First-principles data

compound & space group & case & theory & remark & result & experiment \\
\hline
Ti$_2$HfGeO$_8$ & Pmmm, orthorhombic & neutral vacancy on the titanium sublattice (site 2 of 2), 36 atoms/cell & DFT (PBE) & doubtful: the moment doesn't fit the electron count, so bands are partly filled on this k-mesh & calculated widest gap near the Fermi level 1.845 eV; calculated gap between filled and empty levels 0.000 eV & - \\
WTaN$_2$(100) surface & Pmn2$_1$, orthorhombic & 6.1 Å thick film & DFT (PBEsol) & - & surface energy 1.18 J/m2 & - \\
Li$_{15}$Si$_4$ & I-43d, cubic & - & DFT (PBEsol) & doubtful & density of states within about 0.4 eV of the Fermi level 0.248 states/eV per atom & - \\
alpha-GeTe & R3m & (11-20) surface, 6.2 Å film & HSE06@PBE & - & ionization potential 4.90 eV & - \\
yttrium monoaluminate(11-20) surface & R-3c, rhombohedral & 5.3 Å thick film & WC & doubtful: it includes the strain energy of another functional's geometry & surface energy 1.48 J/m2 & - \\
ordered SnSe$_{0.5}$Te$_{0.5}$(11-20) surface & R-3m, rhombohedral & 8.7 Å thick film & DFT (PBE) & - & ionization potential 4.49 eV & - \\
ordered NiAs$_{0.5}$Sb$_{0.5}$(11-20) surface & P-6m2, hexagonal & 3.8 Å thick film & DFT (PBEsol) & - & surface energy 0.81 J/m2 & - \\
ScSbSeTe$_2$ & R3m, rhombohedral & - & r2SCAN+D3(BJ) & - & hole mass (harmonic mean over directions) 0.540 m_e & - \\
Sn2SiGeO8 & Imm2 & - & DFT (PBEsol) & - & bulk modulus 209 GPa & - \\
tetragonal dizinc titanate & - & - & MACE-MPA-0 (machine-learned potential) & - & formation energy -2.25 eV/atom & formation enthalpy -1649.8 kJ/mol (tetragonal, 298 K) \\
In2GaAlSb4 & Pmm2 & Ge substituting for Sb (next to 2 Al and 2 In), 1 in 16 & DFT (PBEsol) & - & lattice constant a 4.445 Å; lattice constant b 8.864 Å; lattice constant c 6.331 Å; mean distance from the doped site to its 4 nearest neighbours 2.547 Å; change in volume per atom -1.411 % & - \\
Ni$_2$AsBi(11-20) surface & P-6m2, hexagonal & 7.6 Å thick film & DFT (PBEsol) & - & work function 4.59 eV & - \\
Ga4Al2PN5 & C2 & - & DFT (PBEsol) & - & volume 12.4 Å³/atom & - \\
AlGa$_2$In$_2$P$_5$ & R3m, rhombohedral & - & MACE-MPA-0 (machine-learned potential) & - & volume 23.1 Å³/atom & - \\
NiTiSi & F-43m, cubic & platinum substitutional on nickel, site fraction 1/8 & DFT (PBEsol) & - & calculated widest gap near the Fermi level 0.575 eV; calculated gap between filled and empty levels 0.575 eV & - \\
α-quartz SiO2 & P3121 & (0001) surface, 5.5 Å film & DFT (PBE) & doubtful: it includes the strain energy of another functional's geometry & surface energy 2.28 J/m2 & SiO2 (quartz, P3121): mean surface energy 0.78 J/m² (powder) \\
ScGaAl2N4 & Pm & neutral N vacancy (next to 1 Al, 1 Ga and 2 Sc), 32-atom cell, from the pure elements & DFT (PBEsol) & - & formation energy 3.61 eV & - \\
orthorhombic ruthenium diboride & - & neutral boron self-interstitial, 24 atoms/cell & DFT (PBEsol) & - & density of states within about 0.4 eV of the Fermi level 0.276 states/eV per atom & - \\
CaCO(100) surface & I4mm, tetragonal & 9.0 Å thick film & PBE+D3 & - & density of states within about 0.2 eV of the Fermi level 0.551 states/eV per atom & - \\
TiZrHfN$_3$ & P3m1, trigonal & neutral vacancy on the nitrogen sublattice (next to 3 Ti and 3 Zr), 24 atoms/cell & DFT (PBE) & - & mean outward shift of the defect site's first shell of neighbours 0.069 Å; largest shift of a host atom 0.101 Å & - \\
wurtzite boron monophosphide(11-20) surface & - & 11.2 Å thick film & HSE06@PBE & - & calculated band gap 1.60 eV & bulk BP (F-43m): band gap 2.1 eV \\
Cd2P3I & C2/c & - & DFT (PBE) & - & density 4.975 g/cm³; mean distance to the nearest neighbour 2.488 Å; lattice constant a 8.379 Å; lattice constant b 9.415 Å; lattice constant c 7.630 Å; β of the conventional cell 99.52 ° & a = 8.255, b = 9.304, c = 7.514 Å (on the paper's own axes) \\
Sn$_2$W(0001) surface & P6$_2$22, hexagonal & 10.0 Å thick film & PET-OMAD-S (machine-learned potential) & - & surface energy 0.84 J/m2 & - \\
Al$_2$AgCo(110) surface & P4/mmm, tetragonal & 4.0 Å thick film & DFT (PBEsol) & - & density of states within about 0.2 eV of the Fermi level 0.681 states/eV per atom; largest spin moment on one atom 0.513 μB & - \\
Co3Cu3Sn2 & Pmm2 & - & PET-OMat-S (machine-learned potential) & - & volume 13.5 Å³/atom & - \\
Nb$_2$PbSrO$_6$ & P4/mmm, tetragonal & - & DFT (PBE) & - & lattice constant a 4.063 Å; lattice constant c 8.180 Å & - \\
HfZrTi2Si8 & Cm & - & SevenNet-0 (machine-learned potential) & - & formation energy -0.60 eV/atom & - \\
monoclinic In$_2$AlGaP$_2$As$_2$ & Pm & - & DFT (PBEsol) & - & mean distance from Ga to its 4 nearest neighbours 2.422 Å; mean distance from Al to its 4 nearest neighbours 2.422 Å & - \\
scandium(III) phosphate(100) surface & I-4, tetragonal & 14.3 Å thick film & PBE0 & - & calculated band gap 5.13 eV & bulk ScPO4 (I41/amd): optical gap 7.0 eV (single crystal, excitonic) \\
ordered Hf$_{0.5}$Zr$_{0.5}$N & P4/mmm, tetragonal & - & PET-MAD-S 1.6 (machine-learned potential) & - & bulk modulus 218 GPa & - \\
Pb$_3$Sr & Pm-3m, cubic & - & DFT (PBE) & - & volume 32.3 Å³/atom & Pb3Sr (P4/mmm): volume 30.84 Å³/atom (diffraction) \\
SnTiCd$_2$O$_6$ & R3, rhombohedral & - & DFT (PBEsol) & - & calculated widest gap near the Fermi level 2.133 eV; calculated gap between filled and empty levels 2.133 eV & - \\